Crystal  Symmetry  System  Method  Remark  Result  experiment
Sc5C  R-3m  P substituting for C, 1 in 4  r2SCAN  -  lattice parameter along the a axis 3.367 Å; lattice parameter c 40.87 Å; average distance from the impurity site to the 6 nearest atoms 2.471 Å; volume change per atom 3.283 %  -
ScMnFe4  F-43m, no. 216  molybdenum replacing iron, 25% Mo substitution  PBEsol+SOC  doubtful  electronic density of states near the Fermi level (within about 0.4 eV) 0.880 states/eV per atom; net spin magnetisation per cell 7.222 μB; largest local magnetic moment (spin contribution) 3.309 μB; magnitude of the largest atomic orbital magnetic moment 0.045 μB  -
CaPb2Br6  -  neutral antisite lead on the bromine sublattice (next to 3 Pb) in a sheet, 27-atom supercell  WC  doubtful  ionization potential (IP) 5.14 eV  -
wurtzite-derived Zn3WN4  -  phosphorus replacing nitrogen (site 3 of 3), 12.5% P substitution  PBEsol  -  calculated largest gap near EF 1.797 eV; calculated E_LUMO − E_HOMO 1.797 eV  undoped Zn3WN4 (Pmn21): band gap = 4.0 eV (powder, diffuse reflectance)
ScPtNiSn  F-43m, no. 216  -  HSE06  -  electronic density of states near the Fermi level (within about 0.2 eV) 0.386 states/eV per atom; average electron speed at the Fermi level 6.329 10⁵ m/s  -
Zr3S2Te4  P3m1, no. 156  hafnium replacing zirconium (site 2 of 3), site fraction 1/12  r²SCAN+D3(BJ)  -  ΔE_sub 0.22 eV  -
B-tantalum(V) oxide  C2/c, no. 15  (001) surface, 13.4 Å thick film  HSEsol  -  calculated band gap 4.23 eV  bulk Ta2O5 (phase not stated): band gap = 4.2 eV (300 K)
Ag2Al3  R-3m, no. 166  (10-11) surface, 10.2 Å thick film  OFR2  -  workfunction 4.22 eV  -
CdZnSSe  R3m  -  B3LYP  -  calculated largest gap near EF 1.848 eV; calculated E_LUMO − E_HOMO 1.848 eV  Cd0.5Zn0.5S0.5Se0.5 (wurtzite, P63mc): band gap = 2.45 eV (film, 300 K, optical transmission)
NbIr3  P63/mmc  -  TM  -  electronic density of states near the Fermi level (within about 0.2 eV) 0.373 states/eV per atom  -
Zr4AuAg  P4/mmm, no. 123  (110) surface, 9.2 Å thick film  PBEsol  -  surface energy per unit area 1.87 J m-2  -
NbO2I  Pnma  sheet, 1 layer  r²SCAN+D3(BJ)  -  average nearest-neighbor distance ⟨dNN⟩ 2.143 Å; separation of the outermost nuclei along the surface normal 7.340 Å; lattice parameter along the a axis 3.759 Å; cell length b 3.918 Å  -
Mg3Pd12Ga  P4/mmm, no. 123  neutral vacancy on the palladium sublattice (site 4 of 5), relative to the pure elements, supercell of 32 atoms  r2SCAN  -  defect formation energy 1.24 eV  -
TaNbMoP3  Cm, no. 8  (010) surface, 9.8 Å thick film  HSE06  -  calculated band gap 0.00 eV  -
Sr2SiO4 (distrontium silicate)  Fddd, no. 70  (001) surface, 9.7 Å thick film  PBEsol+D3(BJ)  -  CBM depth below vacuum 1.95 eV  -
MgZnSSe  P63mc, no. 186  (10-10) surface, 10.4 Å thick film  SevenNet-0 (machine-learned potential)  -  surface energy per unit area 0.53 J m-2  -
BaAu2GaAl  Cmme, no. 67  cadmium replacing gold (4-fold site), site fraction 1/12  PET-OMat-S (machine-learned potential)  -  ΔE_sub 1.01 eV  -
Ti3Nb2C4  C2/m, no. 12  nitrogen replacing carbon (next to 1 Nb and 5 Ti), site fraction 1/12  MACE-MPA-0 (machine-learned potential)  -  ΔE_sub -1.60 eV  -
TaV5W6  Immm  (001) surface, 6.5 Å film  PBEsol  -  electronic density of states near the Fermi level (within about 0.2 eV) 1.121 states/eV per atom  -
Sr4Ga2SiGeN2  Pm, no. 6  -  r2SCAN  -  G_Hill 36.99 GPa; polycrystalline Young's modulus (Hill) 90.37 GPa; formation energy referenced to the P21/m phases of Sr2GaGeN and Sr2GaSiN 0.175 meV/atom; Poisson's ratio (Voigt–Reuss–Hill average) 0.221; longitudinal sound velocity vl (polycrystalline) 4.841 km/s; transverse acoustic velocity vT in polycrystalline form 2.896 km/s  -
Hg3STe2  I-4m2, no. 119  -  Stillinger-Weber (force field)  -  G_Hill 16.18 GPa; polycrystalline Young's modulus (Hill) 43.72 GPa; elastic stiffness constant C11 70.93 GPa; elastic stiffness constant C12 33.69 GPa; elastic stiffness constant C13 41.26 GPa; elastic stiffness constant C33 65.18 GPa  -
AgAlSeS  I212121, no. 24  -  r2SCAN  doubtful: the cell and its end members may not have kept one structure  formation energy referenced to the I-42d phases of AgAlS2 and AgAlSe2 4.661 meV/atom  -
Hf2ZrAgN  P4/mmm, no. 123  -  r2SCAN  -  electronic density of states near the Fermi level (within about 0.4 eV) 0.486 states/eV per atom  -
CaWO4 (calcium wolframate)  I41/a, no. 88  gold replacing tungsten, site fraction 1/8  r²SCAN+D3(BJ)  -  ΔE_sub 14.21 eV  -